Computed values

Formula  Symmetry  Case  Functional  Remark  Result  experiment
VZrHf2Se8  P-3m1, No. 164  biaxially strained by -2% in the (0001) plane  PBE+D3(BJ)  -  magnetic moment 0.09 μB per atom  -
GaAlAsSb  R3m  +1.6% biaxial strain in the (0001) plane  DFT-PBEsol  -  energy relative to the unstrained cell 4.834 meV/atom; mean in-plane stress, positive in tension 1.862 GPa  -
TiHfSi2  P2_1/m, No. 11  -  r2SCAN+SOC  -  density of states at the Fermi level 0.205 states/eV per atom  -
Heusler SnFeCo2  Fm-3m, No. 225  -  DFT-PBEsol  -  formation energy -0.01 eV per atom  -
CoSnO3  R-3  -  DFT-r2SCAN  -  density 6.587 g/cm³; mean distance to the nearest neighbour 2.042 Å; lattice constant a 5.304 Å; lattice constant c 14.01 Å; mean distance from the Co site to its 6 nearest neighbours 2.139 Å  -
Ni12Y2As7  P-6, No. 174  biaxially strained by +2% in the (0001) plane  DFT-r2SCAN  -  calculated band gap 0.00 eV  -
fluorite-type CuAl2  -  biaxially strained by +0.5% in the (111) plane  PET-MAD-S 1.6 (machine-learned potential)  -  volume 16.1 Å³ per atom  unstrained CuAl2 (I4/mcm): volume = 14.96 Å³/atom (diffraction)
SnCs2Se3  C2/m, No. 12  -  DFT (LDA)  doubtful  electron effective mass 0.32 electron masses  -
AuPd6Al  P4/mmm, No. 123  cell parameters taken from MgPd6Au  rVV10  -  density of states within about 0.2 eV of the Fermi level 0.943 states/eV per atom  -
beta-tin nitride  -  biaxially strained by +1% in the (11-20) plane  DFT (LDA)  -  calculated band gap 0.56 eV  unstrained Sn3N4 (γ, spinel, Fd-3m): band gap = 1.55 eV
CaGa2  P63/mmc  at 2 GPa  DFT-r2SCAN  -  volume 20.3 Å³ per atom  -
TiZrHfTe6  R3, No. 146  -  DFT-PBE  -  density of states within about 0.2 eV of the Fermi level 0.392 states/eV per atom  -
Ti2Zr2CN3  R3m, No. 160  -  rVV10  -  density of states within about 0.2 eV of the Fermi level 0.361 states/eV per atom  -
MoNb2ZrN4  P3m1, No. 156  cell parameters taken from ZrW2MoN4  DFT-r2SCAN  -  density of states within about 0.2 eV of the Fermi level 0.273 states/eV per atom  -
InBiSe3  -  freestanding sheet, under an in-plane biaxial strain of +1.5%  MACE-MPA-0 (machine-learned potential)  without LO-TO splitting  highest zone-center phonon 212 cm⁻¹  -
TaNbMoSi6  P2  -  DFT-PBEsol  -  density of states within about 0.2 eV of the Fermi level 0.324 states/eV per atom  -